DFT results

crystal & space group & case & method & remark & maximum atom-resolved spin moment [Bohr magnetons] & measured \\
\hline
orthorhombic LaInO3 & Pnma & Re substituting for In, 1 in 8 & DD-RSH-CAM & doubtful: differences from other cells or methods may come from unequal k-meshes, smearings or other settings & 1.279 & - \\
Ce1 Nb1 O4 & I4$_1$/a & - & HSE06 & - & 0.972 & - \\
rhombohedral BiFeO$_3$ & - & - & r2SCAN+rVV10 & - & 3.881 & ordered moment = 3.8 μB (for Fe, approximate) \\
F5 Mg1 Mo1 & C2/c & - & r²SCAN & not the ground state & 1.950 & - \\
Mn1 Se1 & Pmm2 & - & r2SCAN+rVV10 & - & 4.359 & - \\
FeAsO4 & P-1 & - & r²SCAN & - & 3.944 & FeAsO4 (P21/c): ordered moment = 4.01 μB (for Fe, 4.2 K, time-of-flight neutron powder diffraction) \\
tavorite-type LiNiSO$_4$F & - & - & PBEsol & - & 1.611 & - \\
Cu2 Mg1 S4 Si1 & Pmn2$_1$ & rhenium replacing copper (Re$_{\mathrm{Cu}}$), 1-in-8 replacement & TM & doubtful: differences from other cells or methods may come from unequal k-meshes, smearings or other settings & 1.111 & - \\
ScIn2AlN4 & P2/m & Zn substituting for Al, 1 in 4 & r²SCAN & - & 0.089 & - \\
Cr1 La2 O6 Zn1 & R$\bar{3}$ & (11$\bar{2}$0) facet, 8.3-Å-thick slab & HSEsol & - & 1.747 & - \\
Mg1 O5 Ti1 Zr1 & Cmc2$_1$ & niobium replacing titanium (Nb$_{\mathrm{Ti}}$), 1-in-6 replacement & r2SCAN+D3(BJ)-ATM & - & 0.240 & - \\
Cd1 Co2 F6 & P$\bar{3}$1m & - & PBEsol & - & 2.619 & - \\
O6 Ru1 Sr1 Te1 & P312 & - & WC & - & 1.371 & - \\
As1 Bi1 In2 & I$\bar{4}$2d & cadmium replacing indium (Cd$_{\mathrm{In}}$), 1-in-16 replacement & PBE0 & - & 0.059 & - \\
Cl6 Hg1 Mn1 Rb2 & R$\bar{3}$ & - & HSE06 & not the ground state & 4.610 & - \\
Bi1 Br2 O2 Sm1 & P4mm & - & r²SCAN & - & 4.879 & - \\
YbVO4 & I41/amd & (100) surface, 10.5 Å film & SOGGA & 4f levels left out; 4f moments left out & 0.000 & - \\
Br6 Mn1 Rb1 V1 & P312 & - & HSE06 & - & 4.560 & - \\
C1 I2 Y2 & P$\bar{3}$m1 & neutral yttrium monovacancy (V$_{\mathrm{Y}}$), supercell of 45 atoms & HSE06+D3(BJ) & doubtful: differences from other cells or methods may come from unequal k-meshes, smearings or other settings & 0.603 & - \\
BaCo3NiO8 & R-3m & - & r²SCAN & - & 0.280 & - \\
Al1 Fe1 La2 O6 & I4/m & (100) facet, 8.1-Å-thick slab & WC & not the ground state & 3.994 & - \\
VSn2S5Se & Cm & sheet, 2 layers & HSE06+D3(BJ) & - & 1.163 & - \\
Gd1 K1 Te2 & R$\bar{3}$m & - & PBEsol & - & 6.955 & - \\
Co2 Ru1 Sc3 Sn3 & P$\bar{6}$2m & - & r²SCAN & doubtful & 1.013 & - \\